Simulation summary

* V5Se4 [I4/m, No. 87]: PBEsol mean atomic volume 15.4 Å³/atom
* TaCoIr [Pmma, No. 51]: MACE-MPA-0 (machine-learned potential) mean atomic volume 14.3 Å³/atom
* K2NaTa3O9 [P-3m1, No. 164], -1.6% (0001) biaxial strain: HSE06 mean atomic volume 12.3 Å³/atom
* Co2Ag2Ir3 [Cm, No. 8], -1.6% (001) biaxial strain: r²SCAN (remark: doubtful) mean atomic volume 14.3 Å³/atom
* BaSrPCl [R3m, No. 160]: PET-MAD-S 1.6 (machine-learned potential) mean atomic volume 32.8 Å³/atom
* LaMn2Si2N [Cmmm], +1% uniaxial strain along [100]: PBEsol mean atomic volume 13.9 Å³/atom
* NbSnS2Se2 [P-3m1], -0.5% biaxial strain in the (0001) plane: rev-vdW-DF2 mean atomic volume 22.1 Å³/atom
* Na2MnF6 [P-31m, No. 162], ferromagnetic: r2SCANh mean atomic volume 12.2 Å³/atom
* Ta2WVTe8 [P3m1, No. 156], -1.6% (0001) biaxial strain: rev-vdW-DF2 mean atomic volume 25.6 Å³/atom
* AlAsS2 [P2/c]: PET-OMAD-S (machine-learned potential) mean atomic volume 19.1 Å³/atom
* Zr8CoNiGa2 [P422, No. 89]: HSE06 mean atomic volume 19.4 Å³/atom
* Ca2Rh [I4/mmm]: optB88-vdW mean atomic volume 26.2 Å³/atom
* Sr2SiCN4 [C2/m, No. 12], -0.8% (001) biaxial strain: r²SCAN mean atomic volume 18.2 Å³/atom
* Ti3Pt2NiSi3 [Cm, No. 8]: SevenNet-l3i5 (machine-learned potential) mean atomic volume 16.1 Å³/atom
* Ti6CrOsRu4 [Immm, No. 71]: PBEsol mean atomic volume 14.0 Å³/atom
* V3Co2Al [Fd-3m, No. 227]: PBE mean atomic volume 12.8 Å³/atom
* FePt4Ni4 [I4/mmm, No. 139]: EAM (force field) mean atomic volume 12.4 Å³/atom
* TiRu4NiAl2 [R-3m]: SevenNet-l3i5 (machine-learned potential) mean atomic volume 13.6 Å³/atom
* Rb3CoH6 [Fm-3m, No. 225], under an applied pressure of 3 GPa: PBEsol mean atomic volume 13.6 Å³/atom
* 1T-palladium diselenide: r2SCAN+D3(BJ) mean atomic volume 19.7 Å³/atom [lab value: PdSe2 (Pbca): volume = 21.20 Å³/atom (diffraction)]
* ScIn3AlN5 [R3m]: r2SCAN-L mean atomic volume 14.4 Å³/atom
* Cu5Au2Al [I4/mmm, No. 139]: MACE-MPA-0 (machine-learned potential) mean atomic volume 13.8 Å³/atom
* Sc5Sn3 [P63/mcm, No. 193]: PBEsol mean atomic volume 22.7 Å³/atom [lab value: volume = 22.85 Å³/atom (diffraction)]
* Ca2TiSnPN3 [Pm, No. 6]: PET-OMAD-S (machine-learned potential) mean atomic volume 14.6 Å³/atom
* C18H18Br2N2O2 [P-1, No. 2], under an applied pressure of 1 GPa: r2SCAN+D3(BJ)-ATM mean atomic volume 9.5 Å³/atom [lab value: C18H18Br2N2O2 (P-1) at ambient pressure: volume = 10.70 Å³/atom (296 K, diffraction)]
* delafossite ScCuO2 [R-3m, No. 166], +1.5% (0001) biaxial strain: PBEsol mean atomic volume 12.9 Å³/atom [lab value: unstrained ScCuO2 (R-3m): volume = 12.75 Å³/atom (diffraction)]
* LiAlO2 (lithium aluminate) [Cm, No. 8]: PBEsol mean atomic volume 11.5 Å³/atom [lab value: LiAlO2 (P41212): volume = 10.52 Å³/atom (diffraction)]
* Mg3HgZn4Te8 [P3m1]: SevenNet-l3i5 (machine-learned potential) mean atomic volume 32.4 Å³/atom
* IrCu5 [R32, No. 155], -2.25% (10-10) biaxial strain: PET-MAD-S 1.6 (machine-learned potential) mean atomic volume 11.8 Å³/atom
* TaNi6Cd [P4/mmm, No. 123], -2% (001) biaxial strain: LAK mean atomic volume 12.8 Å³/atom
* Ta2Cu2C [R-3m]: PBEsol mean atomic volume 13.3 Å³/atom
* Y5NiSe4 [I4/m, No. 87], +2.4% (001) biaxial strain: PBEsol mean atomic volume 23.7 Å³/atom